Compound & Space group & Case & Functional & Remark & Result & experiment \\
\hline
S2 Si1 & C2/m & - & SOGGA & - & mean atomic volume 16.6 A^3/atom & S2 Si1 (I-42d): volume = 21.34 Å³/atom (diffraction) \\
Au3 Mn2 & I4/mmm & under biaxial strain of +3% in the (001) plane, other dimensions fixed & PBEsol & - & N(E) within ~0.2 eV of E$_F$ 0.440 states/eV per atom; spin polarisation of the electronic states near the Fermi level -26.46 %; maximum local spin moment 3.895 μB; m$_L$ (most magnetic element) -0.007 μB; strain energy per atom 23.72 meV/atom; avg. in-plane stress (+ = tension) 7.547 GPa & - \\
Cr1 Ga1 & P2$_1$ & cell parameters taken from CrSn & PBEsol+DMFT & - & largest long-lived d-shell local moment in the paramagnetic state 4.435 μB; largest instantaneous d-shell magnetic moment 4.510 μB & - \\
Ag1 Cu4 Ga2 Li1 S8 & Amm2 & +1% isotropic strain within the (010) plane & r²SCAN & - & calculated VBM–CBM gap 0.00 eV & - \\
In3Ga2As2Sb3 & Cm & - & PBEsol & - & mean atomic volume 29.5 A^3/atom & - \\
Al5 Ga1 In1 P7 & R3m & +2% isotropic strain within the (0001) plane & LDA & - & calculated minimum direct band gap 1.191 eV & - \\
Ga2 Ge1 Ir4 Mg4 Si1 & I4mm & - & HISS+SOC & - & N(E) within ~0.4 eV of E$_F$ 0.221 states/eV per atom & - \\
Al5 As6 Ga1 & Pmm2 & under 1 GPa pressure & PBEsol & without LO-TO splitting & maximum zone-center phonon frequency (no LO-TO splitting) 383 cm⁻¹ & - \\
Br4 I2 Sn3 & P$\bar{3}$m1 & -2% isotropic strain within the (0001) plane & r²SCAN+rVV10 & - & calculated VBM–CBM gap 2.08 eV & - \\
Nb8 Re1 & I4/mmm & under 12 GPa pressure & GAM & - & mean atomic volume 16.7 A^3/atom & - \\
Al7 Co3 Ni2 Pt2 & P2/m & shear strain of +3% between the [010] and [100] directions & vdW-DF2 & - & calculated VBM–CBM gap 0.00 eV & - \\
Pd3NiAu2 & P4/mmm & spins ferromagnetic & LDA & doubtful: it includes the strain energy of another functional's geometry & enthalpy of formation -0.01 eV/atom & - \\
InScBi & P4/nmm & - & r²SCAN & doubtful & ⟨d$_{NN}$⟩ 3.058 Å & - \\
Cd1 Ru4 Y6 Zn1 & P4/mmm & -1.5% strain applied along the [001] axis & optPBE-vdW & - & N(E) within ~0.4 eV of E$_F$ 0.642 states/eV per atom & - \\
Hf1 Mo1 O8 Ti1 Zr1 & P222 & +1.6% strain applied along the [010] axis & HSE06 & - & mean atomic volume 10.6 A^3/atom & - \\
Ag1 C1 O3 & R$\bar{3}$c & +3% isotropic strain within the (0001) plane & OFR2 & - & N(E) within ~0.2 eV of E$_F$ 0.477 states/eV per atom; strain energy per atom 7.248 meV/atom; avg. in-plane stress (+ = tension) 3.649 GPa & - \\
Cl6 N1 O2 V1 & Cmmm & - & r²SCAN+D3(BJ) & doubtful & orientationally averaged effective hole mass (harmonic average) 2.426 m₀ & - \\
Ag2 Pb1 Se2 Si1 Te2 & C2 & - & PBEsol & - & electron effective mass m* 0.31 m₀ & - \\
Al3 Co1 & P6$_3$/mmc & +0.75% strain applied along the [0001] axis & PBEsol & - & mean atomic volume 13.8 A^3/atom & - \\
Lu2 O7 V2 & Fd$\bar{3}$m & cell parameters taken from Lu$_2$Zr$_2$O$_7$ & r²SCAN & - & ⟨d$_{NN}$⟩ 2.081 Å; mean V-site bond distance (CN = 6) 2.016 Å & - \\
Ni1 Rh1 & I4$_1$/amd & - & optPBE-vdW & - & enthalpy of formation 0.01 eV/atom & - \\
gamma-TiCu & - & shear strain of +2.25% between the [110] and [001] directions & LDA & - & N(E) within ~0.2 eV of E$_F$ 0.621 states/eV per atom; average electron speed at the Fermi level 3.798 10⁵ m/s & - \\
In2 Lu1 Ni1 & Cmcm & +1.2% isotropic strain within the (001) plane & PET-MAD-S 1.6 (machine-learned potential) & - & mean atomic volume 19.8 A^3/atom & - \\
Fe4 Sn1 Ti3 & P4/mmm & - & SCAN & - & reflectance at 589 nm 55.52 %; index of refraction at 589 nm 4.982; extinction coefficient κ (λ = 589 nm) 3.003; index of refraction at 193 nm 1.222; extinction coefficient κ (λ = 193 nm) 2.395 & - \\